Calculated properties

Formula; Space group; expt.; Functional; Volume [Å3/atom]
Bi3InTa4O16; P1; -; DFT-r2SCAN; 13.2
V2CsOS2; P4/mmm; -; DFT-r2SCAN; 19.9
CoAc2CeO6; P21/c; -; r2SCAN+U; 15.1
BeAc2BaS5; I4/mcm; -; DFT-r2SCAN; 24.6
PdFe3P2; Pmc21; -; DFT-r2SCAN; 11.8
Sr5RaO6; C2/m; -; DFT-r2SCAN; 18.2
MoAg2Cl6; P-1; -; r2SCAN+U+rVV10; 23.0
Ca2NiPt3Sn4; P-4m2; -; DFT-r2SCAN; 21.8
Au5Y3; P-62m; -; DFT-r2SCAN; 22.1
FrYMnTe3; Cmcm; -; r2SCAN+rVV10; 37.0
C10H12N2O2; P21; -; r2SCAN+rVV10; 8.4
Sn4CuRh3Sr2; P-4m2; -; DFT-r2SCAN; 22.3
Zn16RhSc2; R3m; -; DFT-r2SCAN; 14.8
HgPbCs2F6; Fm-3m; -; DFT-r2SCAN; 20.8
BiPd2O4; I41/a; -; DFT-r2SCAN; 12.4
PtNiAs4; P21/c; -; DFT-r2SCAN; 17.0
Rb2Cu2ThS4; C2/m; -; DFT-r2SCAN; 24.4
In2Mg6Ca; P4/mmm; -; DFT-r2SCAN; 24.9
Tl6Hg2Sb; P-62m; -; DFT-r2SCAN; 30.7
SnGa6AgCa2; P-4m2; -; DFT-r2SCAN; 20.8
cubic Laves phase Rh2Eu; -; volume 17.73 Å³/atom (diffraction); DFT-r2SCAN; 18.2
Pu3RbO9; P-1; -; r2SCAN+U; 17.8
Ni4Hf2ScGe4; Immm; -; DFT-r2SCAN; 14.8
Rh4FeCuSe8; F-43m; -; DFT-r2SCAN; 19.8
Pt2Pd3Sb2; C2/m; -; DFT-r2SCAN; 17.7
Zn15Ag2Sr2; R-3m; -; DFT-r2SCAN; 16.9
Ba6Pt2P; C2/m; -; r2SCAN+rVV10; 46.3
FeNaP2O6F2; P21/c; -; r2SCAN+U; 12.4
HgBaSbF; P4/nmm; -; r2SCAN+rVV10; 25.3
ScRu3Al2; Cmmm; -; DFT-r2SCAN; 14.3
Cs3Ce2AcSe6; C2/m; -; r2SCAN+rVV10; 36.0
Cu2Mg5Ba; Immm; -; DFT-r2SCAN; 23.7